HSE06 predicts that Mg4TeSe2S [I-42m] has a calculated bandgap of 3.37 eV.
r²SCAN+rVV10 gives ZnBeTe2 [I-42d] a calculated bandgap of 2.32 eV.
r²SCAN gives Cu3AsO4 [No. 121] a calculated bandgap of 0.00 eV.
HSE06 predicts that BaMg2S3 [No. 63] has a calculated bandgap of 3.78 eV.
r²SCAN predicts that Ba4InSbO8 [No. 65] has a calculated bandgap of 3.32 eV.
HSE06 gives Rb2Na(CO3)F [No. 5] a calculated bandgap of 5.56 eV.
r²SCAN gives Sr2Rh2Al [C2/c] a calculated bandgap of 0.00 eV.
r²SCAN gives V5Pt [C2/m] a calculated bandgap of 0.00 eV.
r²SCAN predicts that Li2MgSi [No. 215] has a calculated bandgap of 0.36 eV.
HSE06 gives cubic antiperovskite Sr3AsN a calculated bandgap of 1.24 eV.
HSE06 gives CsYMnSe3 [No. 63] a calculated bandgap of 3.04 eV.
r²SCAN+rVV10 predicts that Sc2GeN [P63/mmc] has a calculated bandgap of 0.00 eV.
DD-r²SCANH with spin-orbit coupling gives Na5AgO4 [No. 12] a calculated bandgap of 3.98 eV.
HSE06 gives Rb2AgVSe4 [Fddd] a calculated bandgap of 1.97 eV.
HSE06 predicts that barite-type barium selenate has a calculated bandgap of 6.16 eV.
HSE06 predicts that Mg2NCl [R-3m] has a calculated bandgap of 3.65 eV.
G0W0 with spin-orbit coupling predicts that strontium yttrium tantalate [No. 87] has a calculated bandgap of 6.00 eV. When Sr2YTaO6 (P21/c) is measured, the optical gap is 4.7 eV (at room temperature, from the onset of optical absorption).
G0W0 with spin-orbit coupling predicts that ZnTiNb2O8 [No. 3] has a calculated bandgap of 4.33 eV.
HSE06 predicts that BaCr2O4 [Pmmn] has a calculated bandgap of 3.78 eV.
r²SCAN predicts that Zr3Tc2Zn [No. 123] has a calculated bandgap of 0.00 eV.
HSE06 gives HfVO4 [No. 12] a calculated bandgap of 3.16 eV.
HSE06 gives Li3RhH4 [No. 63] a calculated bandgap of 1.02 eV.
HSE06 gives K2ZnTe2 [Ibam] a calculated bandgap of 2.89 eV. In the lab, it shows a band gap of 3.0 eV (powder, optical).
r²SCAN predicts that ZrSi2-type hafnium disilicide has a calculated bandgap of 0.00 eV. When it is measured, the band gap is 0 eV (metallic, no gap).
HSE06+D3 predicts that Cd2ZnSe3 [No. 36] has a calculated bandgap of 1.88 eV. When Cd2ZnSe3 (alloy, P63mc) is measured, the band gap is 1.99 eV (295 K, photoluminescence).
r²SCAN+rVV10 predicts that KRuP [P4/nmm] has a calculated bandgap of 0.00 eV.
r²SCAN+rVV10 predicts that Zr3TaSe8 [R-3m] has a calculated bandgap of 0.00 eV.
HSE06 predicts that YAgHg2F8 [I422] has a calculated bandgap of 2.52 eV.
HSE06 gives wurtz-stannite Cu2CdSiS4 a calculated bandgap of 2.38 eV. Measurements on Cu2CdSiS4 (Pmn21) find a band gap of 2.45 eV (orthorhombic).
r²SCAN0 predicts that NaBaAs3O9·3H2O [No. 2] has a calculated bandgap of 6.99 eV.
r²SCAN+rVV10 gives AgHg2GaTe4 [I-42m] (remark: without spin-orbit coupling) a calculated bandgap of 0.17 eV.
HSE06 gives Ga2SbP [I-42d] a calculated bandgap of 1.62 eV.